First-principles data

Q: What does SevenNet-l3i5 (machine-learned potential) give for ordered Rb0.5Na0.5PbI3 (space group P4/mmm) (remark: without LO-TO splitting)?
A: The ω_max(Γ) is 126 1/cm.

Task: estimate the revPBE result for beta-Ge3N4 (space group P6_3/m) (remark: without LO-TO splitting).
Answer: ω_max(Γ) 849 1/cm
Experiment gives Ge3N4 (Fd-3m) a highest zone-centre phonon of 854 cm⁻¹ (polycrystal, Raman).

Q: What does PBE give for a free-standing 2D crystal of TaS2 (isotropic in-plane strain of +0.75%) (remark: without LO-TO splitting)?
A: The ω_max(Γ) is 383 1/cm.

Q: What does SevenNet-0+D3(BJ) (machine-learned potential) give for a sheet of MoSe2 (remark: without LO-TO splitting)?
A: The ω_max(Γ) is 338 1/cm.

Task: estimate the GFN1-xTB (tight binding) result for WS2 (space group P6_3/mmc) (under biaxial strain of -2% in the (0001) plane) (remark: without LO-TO splitting).
Answer: ω_max(Γ) 461 1/cm
In the lab, WS2 (P63/mmc) shows a highest zone-centre phonon of 438 cm⁻¹ (at 300 K, by infrared reflectance, on a pressed pellet).

Q: What does PBEsol give for ordered InP0.5As0.5 (space group P-4m2) (remark: without LO-TO splitting)?
A: The ω_max(Γ) is 300 1/cm.

Task: estimate the MACE-MPA-0 (machine-learned potential) result for PtTe2 (space group P-3m1) (under biaxial strain of -1% in the (10-10) plane) (remark: without LO-TO splitting).
Answer: ω_max(Γ) 161 1/cm

Task: estimate the PET-OMat-S (machine-learned potential) result for Zr4Nb2C3N3 (space group P3m1) (remark: without LO-TO splitting).
Answer: ω_max(Γ) 611 1/cm

Task: estimate the SevenNet-0 (machine-learned potential) result for PdZrP2 (space group P4/nmm) (remark: without LO-TO splitting).
Answer: ω_max(Γ) 279 1/cm

Task: estimate the MACE-MPA-0 (machine-learned potential) result for ZrCo6Si6 (space group P6/mmm) (remark: without LO-TO splitting).
Answer: ω_max(Γ) 418 1/cm

Q: What does PBEsol give for BaPbP (space group P-6m2) (remark: without LO-TO splitting)?
A: The ω_max(Γ) is 198 1/cm.

Q: What does PBEsol give for NbAs (space group I4_1md) (remark: without LO-TO splitting)?
A: The ω_max(Γ) is 271 1/cm.
Experiment gives it a highest zone-centre phonon of 275 cm⁻¹ (body-centred tetragonal, non-centrosymmetric (C4v), single crystal, 300 K, Raman spectroscopy).

Q: What does MACE-MPA-0 (machine-learned potential) give for CoTi (space group Pm-3m) (on the lattice of CoAl) (remark: without LO-TO splitting)?
A: The ω_max(Γ) is 212 1/cm.

Task: estimate the PBE+D4 result for rhombohedral Bi2Se3 (remark: without LO-TO splitting).
Answer: ω_max(Γ) 181 1/cm
Experiment gives Bi2Se3 (R-3m) a highest zone-centre phonon of 173 cm⁻¹ (Raman).

Task: estimate the PBE+D3(BJ) result for CdCl2 (space group R-3m) (+4.5% shear deformation between [0001] and [1-100]) (remark: without LO-TO splitting).
Answer: ω_max(Γ) 225 1/cm

Task: estimate the PBE+D3(BJ) result for SiSSe (space group P3m1) (remark: without LO-TO splitting).
Answer: ω_max(Γ) 516 1/cm